Calculated properties

Crystal; Space group; System; Functional; Remark; Result; experiment
Ga2Al3P2As3; Cm; +1.2% biaxial strain in the (001) plane; GGA-PBE; -; "longest distance from P to its first shell of neighbours 2.417 Å; strain normal to the (001) plane -1.014 %"; -
WNi; P4/mmm; -1.2% isotropic strain within the (001) plane; GGA-PBEsol; -; lowest optical phonon at the zone centre (negative if imaginary) 175.5 cm⁻¹; -
B4 MgO; -; -; GGA-PBEsol; -; "elastic constant C33 105.1 GPa; elastic constant C44 61.64 GPa; Poisson's ratio (Hill average) 0.339; longitudinal speed of sound in a polycrystal 7.717 km/s; transverse speed of sound in a polycrystal 3.808 km/s; elastic Debye temperature 558.5 K"; "MgO (periclase, Fm-3m): transverse speed of sound 6.041 km/s (298 K, isotropic average from single crystal, ultrasonic interferometry), Debye temperature 942 K; MgO (rock salt, Fm-3m): Poisson's ratio 0.183 (293 K, Hill average of single-crystal constants, resonance), longitudinal speed of sound 9.707 km/s (300 K, Hill average of single-crystal elastic constants, ultrasonic pulse)"
NaLiNb2O6; R3; -2.4% biaxial strain in the (0001) plane; GGA-PBEsol; -; strain normal to the (0001) plane 1.624 %; -
ordered Sn0.5Si0.5O2; P21; +1% biaxial strain in (010), no Poisson relaxation; HSE06@PBE; -; computed band gap 4.20 eV; -
IrPdGe; P4/nmm; -; GGA-PBE; -; "lattice constant a 3.901 Å; lattice constant c 6.334 Å; density 12.79 g/cm³; mean distance to the nearest neighbour 2.445 Å"; -
NbNiSi; F-43m; -; PET-OMAD-S (machine-learned potential); -; lowest optical phonon at the zone centre (negative if imaginary) 256.5 cm⁻¹; -
ordered SnS0.5Se0.5; -; free-standing 2D crystal; PET-OMAD-S (machine-learned potential); -; lowest optical phonon at the zone centre (negative if imaginary) -56.39 cm⁻¹; -
GaBP2; R3m; +1% isotropic strain within the (0001) plane; PBE+D4; -; volume 15.9 Å³/atom; -
Cd3SSeTe; Cm; -; PET-OMAD-S (machine-learned potential); -; lowest optical phonon at the zone centre (negative if imaginary) 35.20 cm⁻¹; -
ordered W0.5Mo0.5Te2; -; free-standing 2D crystal; GGA-PBEsol; -; electron affinity 3.80 eV; -
ordered Ge0.75Si0.25; P-4m2; -; GGA-PBE; without LO-TO splitting; top optical phonon 380 cm-1; -
Li2TaNbO6; R-3; +1% uniaxial strain along [11-20]; r²SCAN; -; computed smallest direct gap 3.348 eV; -
rocksalt InN; Fm-3m; -; revPBE+D3(BJ); doubtful: the gap is so narrow that the bands may be crossed or inverted; computed smallest direct gap 0.968 eV; InN (P63mc): band gap 0.7 eV (photoluminescence)
HfZr2Ti2N5; C2/m; +2% isotropic strain within the (001) plane; SevenNet-0 (machine-learned potential); -; volume 11.5 Å³/atom; -
ScTeCl; -; free-standing 2D crystal; r²SCAN; -; hole mass (harmonic mean over directions) 1.654 m_e; -